Computed values

## rock-salt sodium bromide (Fm-3m)
vdW-DF-cx results
isotropic Poisson ratio (VRH): 0.254
longitudinal wave speed c_L in a polycrystal: 3.407 km/s
transverse sound velocity v_t of the polycrystalline aggregate: 1.957 km/s
θ_D^el: 215.7 K
experiment: Poisson's ratio 0.264 (NaCl structure, polycrystal, 298 K, Voigt-Reuss-Hill average of single-crystal constants, from single-crystal elastic constants), longitudinal speed of sound 3.357 km/s (rock salt, 298 K, Hill average of single-crystal elastic constants, ultrasonic pulse), transverse speed of sound 1.885 km/s (298 K), Debye temperature 224 K (NaCl structure, 298 K, from elastic constants)

## Ni₃Pd₃GeSi₂ (P3), bismuth substituting for silicon (next to 3 Ni and 6 Pd), 1 out of 6
DFT (PBE) results
lattice parameter a: 6.332 angstrom
c: 3.547 angstrom
mean dopant–neighbour distance over the 9 closest atoms: 2.698 angstrom
per-atom volume change ΔV/V_0: 4.367 %

## Pb₅S₄Se (I4/mmm), (110) facet, 5.9 Å thick layer
r2SCAN meta-GGA results
calculated band gap: 1.69 eV

## KCl, (001) film, about 12 Å thick, with Na for the outermost K
HSE06 hybrid DFT results
calculated band gap: 5.95 eV

## Zn2SnSiO6 (R3), Al substituting for Zn (6-fold site), 1 in 8
DFT (PBE) results
calculated largest energy gap near the Fermi level: 2.002 eV
calculated energy of the lowest unoccupied state relative to the highest occupied state: 0.000 eV

## TaTe4 (C2/c), Bi substituting for Ta, 1 in 6
PW91 results
remark: doubtful: it includes the strain energy of another functional's geometry
substitution energy E_sub: 1.93 eV

## Ag₆InLiO₄ (R-3m)
DFT (PBE) results
bulk elastic modulus: 61 GPa

## rock-salt InN (Fm-3m), (001) surface, 7.1 Å film
PBE+SOC results
electronic density of states near the Fermi level (within about 0.2 eV): 0.152 states/eV per atom

## Mo₄NbY (F-43m), neutral vacant molybdenum site, 24-atom simulation cell, with respect to the elemental phases
DFT (PBE) results
remark: doubtful: it includes the strain energy of another functional's geometry
formation energy E_f: 2.68 eV

## CuSbPCl (P3m1), ultrathin sheet, 1 layer thick
PBE+D3(BJ) results
remark: doubtful
conduction band minimum below the vacuum level: 5.53 eV

## MoW (C2/m), neutral tungsten-on-molybdenum antisite defect (next to 4 Mo and 4 W), supercell of 24 atoms, under molybdenum-rich conditions
DFT (PBEsol) results
formation energy E_f: 0.00 eV

## CoSc₃C₄ (Immm), (100) facet, 6.8 Å thick layer
DFT (PBEsol) results
electron work function: 3.62 eV

## corundum-type gallia, (0001) facet, 6.7 Å thick layer
DFT (PBE) results
calculated band gap: 3.18 eV
experiment: bulk Ga2O3 (α, corundum, R-3c): band gap 5.1 eV

## Si6GeCSn4 (Pm), Al substituting for Si (site 2 of 6), 8.33% Al
DFT (PBEsol) results
remark: doubtful
electronic density of states near the Fermi level (within about 0.4 eV): 0.220 states/eV per atom

## InAl₅Y₂ (I4/mmm)
DFT (PBE) results
bulk elastic modulus: 71 GPa

## Ga₃TeSe₂, ultrathin sheet
DFT (PBE) results
enthalpy of mixing from the two-dimensional end members GaTe and GaSe of the same structure type: 8.094 meV per atom

## ZnHgSeTe (P3m1), (11-20) facet, 8.6 Å thick layer
vdW-DF-cx results
E_vac − E_VBM: 5.52 eV

## cubic gallium(III) nitride, (110) facet, 4.8 Å thick layer
DFT-LDA results
E_vac − E_VBM: 5.87 eV
experiment: GaN (P63mc): ionisation energy 7.5 eV (p-type; sum of electron affinity and band gap)

## ZnMg₃O₄ (R-3m), (11-20) facet, 7.5 Å thick layer
HSE06 hybrid DFT results
E_vac − E_VBM: 5.62 eV

## Rb₂SbCl₆ (Fm-3m), (111) facet, 5.8 Å thick layer
PET-OMAD-S (machine-learned potential) results
surface energy: 0.05 J m-2

## Ge₂Se₃S (C2)
PW91 results
remark: doubtful: it includes the strain energy of another functional's geometry
mixing energy relative to GeSe₂ and GeS₂ in the I-42d structure: 2.179 meV per atom

## TiZr2SiO8 (C2/m)
r2SCAN meta-GGA results
hole effective mass m_h* harmonically averaged over directions: 2.044 mₑ

## NiPtGe₂ (P2₁/c), (010) facet, 14.8 Å thick layer
DFT (PBE) results
electron work function: 4.65 eV

## CoPtIr₂Si₄ (Pm)
DFT-LDA results
calculated band gap: 0.00 eV

## WN (P63mc), (10-10) surface, 10.1 Å film
DFT (PBE) results
electron work function: 4.84 eV
experiment: WN (phase not stated): work function 5 eV (capacitor top electrode material)

## corundum-type indium sesquioxide, (0001) facet, 4.8 Å thick layer
DFT (PBE) results
remark: doubtful: it includes the strain energy of another functional's geometry
surface energy: 1.13 J m-2

## AlGaNP (P3m1), (11-20) facet, 5.2 Å thick layer
DFT-LDA results
E_vac − E_VBM: 5.56 eV

## WMoO6 (Pm), sheet, 2 layers
DFT (PBE) results
remark: doubtful
conduction band minimum below the vacuum level: 8.10 eV

## TeS3 (Im-3m)
SevenNet-l3i5 (machine-learned potential) results
volume: 20.3 Å^3/atom

## PtNiSi2 (Pmc21)
DFT (PBE) results
remark: doubtful: it includes the strain energy of another functional's geometry
formation energy per atom: -0.55 eV per atom

## TiHfN₂ (P-6m2), (11-20) facet, 9.0 Å thick layer
DFT-LDA results
electronic density of states near the Fermi level (within about 0.2 eV): 0.583 states/eV per atom

## Ga₂In₃ (I4/mmm)
PET-OMat-S (machine-learned potential) results
elastic stiffness c44: 8.52 GPa